First-principles data

| Crystal | Symmetry | System | Theory | Remark | Result | measured |
|---|---|---|---|---|---|---|
| (11-20) ferroelectric lithium tantalate surface | - | slab thickness = 10.4 Å | DFT (r2SCAN) | - | electron affinity 3.1 eV | - |
| Al5As4Sb | R3m | (11-20) surface, 8.2 Å film | DFT (LDA) | - | ionization energy 5.4 eV | - |
| lithium fluoride (LiF) | - | (001) facet, slab thickness = 4.0 Å | DFT-PBE | - | calculated band gap 7.0 eV | bulk LiF (Fm-3m): band gap 14.0 eV |
| (11-20) Ag2Cu2Al surface | R3m | slab thickness = 5.6 Å | DFT-PBEsol | - | mean distance to the nearest neighbour 2.509 Å; distance between the film's outermost nuclei 4.339 Å; shortest distance between two atoms 2.408 Å | - |
| bismuth selenobromide (BiSeBr) | Pnma | - | MS2 | - | formation energy -0.6 eV per atom | - |
| β-Ga2O3 | C2/m | (001) surface, 16.9 Å film | DFT-PBEsol | - | electron affinity 5.7 eV | Ga2O3 (C2/m): electron affinity 4 eV |
| Co4HfZrSi3Ge | Amm2 | - | DFT (LDA) | - | formation energy -0.8 eV per atom | - |
| iron chromium sulfide (FeCr2S4) | I41/amd | Ti_Cr center, 1 of 8 replaced | DFT (r2SCAN) | doubtful: it includes the strain energy of another functional's geometry | substitution energy -1.0 eV | - |
| (10-10) 2H-aluminum phosphide surface | - | slab thickness = 13.5 Å | hybrid DFT (HSE06) | - | calculated smallest direct gap 2.690 eV | bulk AlP (F-43m): smallest direct gap 3.62 eV (experimental value from Madelung's handbook) |
| ordered Mo3Ga0.5Al0.5 | Pm-3 | Al_Ga^{×} center, 32-atom supercell | DFT (LDA) | - | density of states within about 0.4 eV of the Fermi level 0.431 states/eV per atom | - |
| (100) FeB-type hafnium monosilicide surface | - | slab thickness = 13.6 Å | DFT-PBEsol | - | surface energy 2.7 J/m² | - |
| (100) Na5SrCaP3 surface | I-4m2 | slab thickness = 9.9 Å | rSCAN | - | ionization energy 2.5 eV | - |
| Pd3IrCo6 | Pm | - | SevenNet-0 (machine-learned potential) | - | volume 13 Å³ per atom | - |
| BiSbTe3 | Cm | Bi_Te^{×} center (site 2 of 9), 40-atom cell, chemical potentials of the pure elements | DFT (LDA) | doubtful: it includes the strain energy of another functional's geometry | formation energy 0.9 eV | - |
| Pb5HfTi4O15 | Cm | neutral Ti-on-Pb antisite (site 2 of 5), 25-atom cell | DFT-PBEsol | doubtful: the moment doesn't fit the electron count, so bands are partly filled on this k-mesh | net spin moment of the cell 1.497 μB; largest spin moment on one atom 0.850 μB | - |
| TiSTe | P3m1 | sheet, 3 layers | DFT (LDA) | doubtful | work function 5.4 eV | - |